Computed values

formula, symmetry, system, method, result, experiment
O2Pu2S, #164, "+2.4% [0001] uniaxial strain, lateral dimensions fixed", HSE12s, calculated electronic band gap 1.45 eV, -
BiNbO4, #13, -, LMBJ, "calculated direct gap E_g,dir 2.845 eV", "BiNbO4 (P-1): optical gap 3.36 eV (at an unstated temperature, by diffuse reflectance, on a polycrystal)"
CoFe, Pnma, on the lattice of CoRh, PBEsol+DMFT, largest persistent d-electron local moment in the paramagnet 2.344 Bohr magnetons; maximum short-time (τ = 0) d-shell moment 2.664 Bohr magnetons, -
BrCsI, #12, C2/m atomic arrangement with 50% mixed pairs, HSE06 hybrid DFT, atomic volume 53.3 Å³/atom, -
FeMn2Ni2Pd, #156, -, r2SCAN meta-GGA, formation energy -0.10 eV/atom, -
Ag2Li2S4Ti, #39, -, DFT (PBEsol), electron effective mass m* 1.15 m₀, -
Sc3InAl2N6, Amm2, -, HSE06 hybrid DFT, "calculated direct gap E_g,dir 1.884 eV", -
IrMoTaV, #216, -, PET-OMat-S (machine-learned potential), Voigt–Reuss–Hill shear modulus 93.94 GPa; Young's modulus E in the Hill approximation 249.2 GPa; C11 373.7 GPa; C12 172.5 GPa; C44 89.75 GPa; Poisson's ratio (Voigt–Reuss–Hill average) 0.327, -
Ca7O2Sb3, #139, -, MACE-MPA-0 (machine-learned potential), bulk elastic modulus 39 GPa, -
AlFeHfRh, #216, -, r2SCAN meta-GGA, "calculated direct gap E_g,dir 0.286 eV", -
AlC3HfTa2, #160, -, BEEF-vdW, D(E) averaged from about 0.2 eV below to about 0.2 eV above E_F 0.532 states/eV per atom, -
Cl6HfKRb, #82, -, PET-OMAD-S+D3(BJ) (machine-learned potential), formation energy -2.12 eV/atom, -